At the DFT-PBEsol level, rutile SnO2 [P42/mnm] (+3.6% shear, axes [100] and [001]) shows a lowest optical phonon at the zone centre (negative if imaginary) of 102.1 cm⁻¹. At the GFN1-xTB (tight binding) level, SnSi3C2Ge2 [Cmm2] (at 2.5 GPa) shows a volume of 16.0 Å³/atom. According to LDA (VWN), SnCu3 [P63/mmc] has a density of states within about 0.2 eV of the Fermi level of 0.255 states/eV per atom. At the DFT-PBEsol level, ordered Ge0.5Si0.5O2 [Cmmm] (+2.4% biaxial (001) strain at constant perpendicular cell length) shows a mean distance to the nearest neighbour of 1.834 Å, a shortest distance from Si to its first shell of neighbours of 1.806 Å and a longest distance from Si to its first shell of neighbours of 1.857 Å. At the DFT-PBE level, ordered CdSe0.5Te0.5 [R-3m] shows a density of 6.841 g/cm³, a mean distance to the nearest neighbour of 2.936 Å, a lattice constant a of 4.172 Å, a lattice constant c of 20.84 Å and a mean distance from the Cd site to its 6 nearest neighbours of 2.971 Å. At the PET-MAD-S 1.6 (machine-learned potential) level, B2 CoGa [Pm-3m] (-4.5% biaxial strain in the (001) plane) shows a lowest optical phonon at the zone centre (negative if imaginary) of 243.0 cm⁻¹. At the HSE06@PBE level, rhombohedral perovskite RbGeI3 shows a calculated band gap of 1.24 eV. According to DFT (r2SCAN), trigonal Se [P3221] (remark: doubtful: it relaxed to a cell whose proportions differ from the given one's by over 8%) has a calculated smallest direct gap of 1.524 eV. When Se (P3221) is measured, the smallest direct gap is 1.95 eV (at an unstated temperature). According to PBEsol+D3(BJ), ordered Cd0.5Hg0.5Br2 [P-4m2] has a volume of 30.5 Å³/atom. At the DFT (LDA) level, ordered Si0.5Ge0.5 [I-4m2] shows a formation energy of 0.24 eV/atom. According to HSE06@PBE, a sheet of WSSe (-1.2% biaxial strain in its plane) has a calculated smallest direct gap of 2.580 eV. According to rev-vdW-DF2, TeMo3O12 [Pm] has a formation energy of -1.71 eV/atom. According to DFT-PBEsol, a sheet of Pb2Zn3SiCl18 has an electron affinity of 6.13 eV. According to DFT-PBE, ordered Ge0.125Si0.875 [Amm2] has a calculated band gap of 0.51 eV. At the optB88-vdW level, GeC3O8 [C2] shows a formation energy of -1.21 eV/atom. At the MACE-MPA-0 (machine-learned potential) level, TaNO [C2/m] shows a volume of 13.9 Å³/atom. Measurements on TaNO (C2/m) find a volume of 13.51 Å³/atom (diffraction). According to DFT-PBEsol, VTaSc2O8 [I-4] has a mean electron effective mass of 3.26 m_e. According to GLLB-SC, Cs2Se [P63/mmc] (0.5 GPa) has a hole mass (harmonic mean over directions) of 1.138 m_e. At the DFT-PBEsol level, WMo2Si6 [C222] (+0.8% uniaxial strain along [010]) shows a volume of 13.4 Å³/atom. At the BLYP level, ordered Mg0.5Zn0.5S0.75Se0.25 [P3m1] shows a calculated smallest direct gap of 1.606 eV. At the r²SCAN+D3(BJ) level, NdAuAl [P63/mmc] (remark: doubtful: it includes the strain energy of another functional's geometry) shows a formation energy of -0.68 eV/atom. At the DFT-PBE level, ordered Ta0.4Nb0.6C [R-3m] (-1% equibiaxial strain in (0001)) shows a volume of 11.1 Å³/atom. According to DFT (LDA), InSbSeTe2 [R3m] has a formation energy of -0.25 eV/atom. At the DFT-PBE level, PtCd2 [Fm-3m] shows a volume of 22.3 Å³/atom. According to PBE+U, Nb2SnNiO8 [C2/m] (+1% biaxial (001) strain at constant perpendicular cell length) has a mean electron effective mass of 1.71 m_e. According to DFT-PBEsol, Rb2SBr3I3 [R3m] (+1.5% shear, axes [0001] and [1-100]) has a mean distance to the nearest neighbour of 2.844 Å, a shortest distance from I to its first shell of neighbours of 2.668 Å and a longest distance from I to its first shell of neighbours of 2.668 Å. According to DFT (r2SCAN), SnHg2Se2Te [P3m1] (1.5 GPa) (remark: doubtful) has a density of states within about 0.2 eV of the Fermi level of 0.211 states/eV per atom. At the PET-OMat-S+D3(BJ) (machine-learned potential) level, rock-salt KBr [Fm-3m] (4 GPa) shows a volume of 30.0 Å³/atom. In the lab, KBr (Fm-3m) at ambient pressure shows a volume of 35.94 Å³/atom (diffraction). At the DFT-PBEsol level, arsenopyrite-type RuSbS (remark: doubtful) shows a mean electron effective mass of 0.63 m_e. At the DFT (r2SCAN) level, PdPtSi2 [P21] (same cell size and shape as CoPdSi2) shows a density of states within about 0.2 eV of the Fermi level of 0.224 states/eV per atom. At the PET-OMat-S (machine-learned potential) level, Ga3AlO6 [Cm] shows a volume of 10.7 Å³/atom. According to SevenNet-0 (machine-learned potential), NbAlSr2O6 [P4/mmm] has a shear modulus (Hill average) of 97.52 GPa, a Young's modulus (Hill average) of 244.4 GPa, an elastic constant C11 of 320.7 GPa, an elastic constant C12 of 96.86 GPa, an elastic constant C13 of 100.1 GPa and an elastic constant C33 of 257.1 GPa.